First-principles data

TiVO4 in P-421m by r2SCAN -> density of states N(E) averaged over approximately E_F ± 0.4 eV 0.352 states/eV per atom, spin polarisation in the vicinity of the Fermi level 99.58 %, largest atomic spin magnetic moment 1.022 μ_B
VNiSi in F4̄3m by MACE-MPA-0 (machine-learned potential) -> isotropic shear modulus μ (Hill approximation) 61.03 GPa, E_VRH 163.3 GPa, single-crystal elastic constant C11 228.8 GPa, single-crystal elastic constant C12 136.9 GPa, single-crystal elastic constant C44 73.83 GPa
In₄AlGaP₃As₃ in Cm by PET-OMat-S (machine-learned potential) -> isotropic shear modulus μ (Hill approximation) 30.95 GPa, E_VRH 78.69 GPa, ω_max(Γ) of the simulation cell 346.5 cm-1, ΔE_mix vs. Cm In₄Ga₂P₃As₃ and Cm In₄Al₂P₃As₃ 0.375 meV per atom, polycrystalline Poisson's ratio ν (Hill average) 0.271, Vickers hardness predicted by an empirical model 4.674 GPa
AuAg in R-3m, Cd substituting for Au, 12.5% Cd by PBE -> lattice parameter a 2.949 Å, c lattice constant 14.34 Å, mean dopant-site bond length (CN = 12) 2.949 Å, per-atom volume change ΔV/V_0 0.850 %
Ta₂PdS₆, 2D form by PBE -> E_form -0.90 eV per atom
YAl₃N₄ in P3m1, carbon dopant on a nitrogen site (C_N) (site 2 of 4), 1 in every 16 substituted by PBE -> net spin magnetic moment per cell 1 μ_B, largest atomic spin magnetic moment 0.279 μ_B
TaNbP₂ in C2 by PBE -> mean atomic volume 15.9 Å^3/atom
AsFe₂SbO₆ in R3m by PBE -> largest atomic spin magnetic moment 3.774 μ_B
WMoS₄, 2D form, biaxially strained in-plane by +2% by SCAN -> EA 4.57 eV
Bi₂Te₂Se in R3̄m, 2D form, 1L nanosheet by LDA -> EA 4.79 eV
InGaAl2O6 in R3, Zn substituting for Ga, 1 in 4 by PBE -> substitution energy E_sub 2.81 eV
costibite CoSbS in Pmn21, (100) surface, 5.4 Å film by PBEsol -> density of states N(E) averaged over approximately E_F ± 0.2 eV 0.696 states/eV per atom, spin polarisation in the vicinity of the Fermi level -31.48 %, largest atomic spin magnetic moment 0.517 μ_B
CuPt-ordered Ga₂PAs(112̄0), 9.7 Å slab by LDA -> surface energy 0.88 J/m^2
boron phosphide (BP) in I4̄m2, neutral phosphorus monovacancy (V_P), 32-atom supercell at +1.6% (001) epitaxial strain by PBE -> mean outward relaxation of the nearest neighbours around the defect 0.182 Å, largest host-atom relaxation distance 0.183 Å
In₃Ga₃Te₅Se in Pm by LDA (remark: doubtful: it includes the strain energy of another functional's geometry) -> ΔE_mix vs. P2/m InGaTe₂ and P2/m InGaSe₂ 10.89 meV per atom
bcc niobium, neutral single vacancy (V_Nb), supercell size: 32 atoms by rSCAN (remark: doubtful) -> density of states N(E) averaged over approximately E_F ± 0.4 eV 1.217 states/eV per atom
In₂TeSe in Pmn2₁, neutral selenium on the tellurium site (Se_Te) (site 1 of 2), supercell size: 32 atoms by r2SCAN+D3(BJ) -> mean outward relaxation of the nearest neighbours around the defect -0.057 Å, largest host-atom relaxation distance 0.074 Å
delta-GaSe in P63mc, sheet, 3 layers by HSE06 -> EA 3.65 eV [expt.: GaSe (phase not stated): electron affinity = 3.35 eV]
2H-MoTe2 in P63/mmc, V substituting for Mo, under +1% of biaxial strain in the (0001) plane, 1 in 8 by rev-vdW-DF2 -> lattice parameter a 3.570 Å, c lattice constant 13.74 Å, mean dopant-site bond length (CN = 6) 2.696 Å, per-atom volume change ΔV/V_0 -1.751 %
tantalum diselenide (TaSe₂), antimony dopant on a tantalum site (Sb_Ta) in a sheet, x_Sb = 8.33% by PBE -> WF 5.41 eV
Zr₃Tl in Pm3̄n, gold dopant on a thallium site (Au_Tl), 1 in every 8 substituted by PBEsol -> substitution energy E_sub -1.08 eV
TaMoCN(112̄0) in P3m1, 5.9 Å slab by PBE -> surface energy 2.41 J/m^2
BaSrFe₄P₃Br₃ in Amm2 by PBEsol -> density of states N(E) averaged over approximately E_F ± 0.4 eV 0.652 states/eV per atom, spin polarisation in the vicinity of the Fermi level -25.78 %, largest atomic spin magnetic moment 2.327 μ_B, ΔE_mix vs. Amm2 Ba₂Fe₄P₃Br₃ and Amm2 Sr₂Fe₄P₃Br₃ -13.52 meV per atom
MnFeNi2 in I-4m2, Cu substituting for Mn, 20% Cu by LDA (remark: doubtful: the cell may not be fully relaxed) -> density of states N(E) averaged over approximately E_F ± 0.4 eV 1.587 states/eV per atom, spin polarisation in the vicinity of the Fermi level 5.41 %, net spin magnetic moment per cell 5.069 μ_B, largest atomic spin magnetic moment 1.476 μ_B
NaLaOSe(112̄0) in R3m, 16.0 Å slab by PBE+D3 (remark: doubtful: it includes the strain energy of another functional's geometry) -> surface energy 0.74 J/m^2
HfSeTe in Cm, 2D form, 2-layer slab by PBE+D3(BJ) -> WF 4.81 eV
carbon (C) in R3̄m, 2D form, 1L nanosheet by rVV10 (remark: doubtful) -> WF 4.29 eV [expt.: C (P63/mmc): work function = 4.8 eV (film, 7 layers, Kelvin probe force microscopy in ultra-high vacuum)]
CaNi₂Si₂ in I4/mmm by PBEsol -> E_form -0.69 eV per atom
Al₂SeS in P6̄m2 by PBE+D3(BJ) -> lattice parameter a 3.638 Å, c lattice constant 16.02 Å
Mo2V2Se3Te5 in Pm, sheet, 1 layer by RPBE (remark: doubtful: it includes the strain energy of another functional's geometry) -> E_form -0.32 eV per atom
BaSr₂Pt₃Sb₃ in R32 by PBEsol -> volumetric mass density 8.600 g/cm^3, average nearest-neighbor distance ⟨d_NN⟩ 2.892 Å, lattice parameter a 7.829 Å, c lattice constant 13.79 Å, average distance from Ba to its 12 nearest neighbors 3.479 Å, average distance from Sr to its 12 nearest neighbors 3.476 Å
corundum vanadium sesquioxide by PBEsol -> lattice parameter a 4.781 Å, c lattice constant 14.24 Å [expt.: a = 4.951 Å (corundum)]